Formula; Space group; System; Functional; Remark; Result; experiment
AuIn2; Fm-3m; -1.5% uniaxial strain along [111]; SCAN+rVV10; -; volume 22.4 Å³ per atom; unstrained AuIn2 (Fm-3m): volume = 22.91 Å³/atom (diffraction)
CuAlOTe; P4/nmm; -; LDA+U; -; calculated band gap 0.00 eV; -
Pd2Au3AgIn3; P-62m, no. 189; at 5 GPa; revTPSS; -; density of states within about 0.2 eV of the Fermi level 0.311 states/eV per atom; -
BaAuSn; P-6m2, no. 187; -; DFT-PBEsol; without LO-TO splitting; top optical phonon 135 cm⁻¹; -
C4H3OsO4P; Cc, no. 9; -; DFT-PBEsol; doubtful; hole mass (harmonic mean over directions) 8.268 m_e; -
C10H8ClN3; P-1, no. 2; -; DFT (LDA); -; hole mass (harmonic mean over directions) 3.397 m_e; -
CaBi2S4; R-3m, no. 166; -; rev-vdW-DF2; -; "elastic constant C33 43.58 GPa; elastic constant C44 22.69 GPa; Poisson's ratio (Hill average) 0.240; hole mass (harmonic mean over directions) 0.593 m_e"; -
Pb3H4Br2; P-3m1, no. 164; -; vdW-DF-cx; -; mean electron mass 0.85 electron masses; -
V6IrCo; I4/mmm, no. 139; -; MACE-MPA-0 (machine-learned potential); -; lowest optical phonon at the zone centre (negative if imaginary) 115.5 cm⁻¹; -
In4NPAs2; P3m1, no. 156; -; DFT-PBEsol; -; volume 24.1 Å³ per atom; -
SrCu2SiS4; P-421m, no. 113; -; HSEsol; -; calculated band gap 0.00 eV; SrCu2SiS4 (trigonal): band gap = 3.04 eV
LaYZn2Ga2; P-3m1, no. 164; -; SevenNet-l3i5 (machine-learned potential); -; "elastic constant C44 24.15 GPa; Poisson's ratio (Hill average) 0.341; longitudinal speed of sound in a polycrystal 3.990 km/s; transverse speed of sound in a polycrystal 1.960 km/s; elastic Debye temperature 233.5 K"; -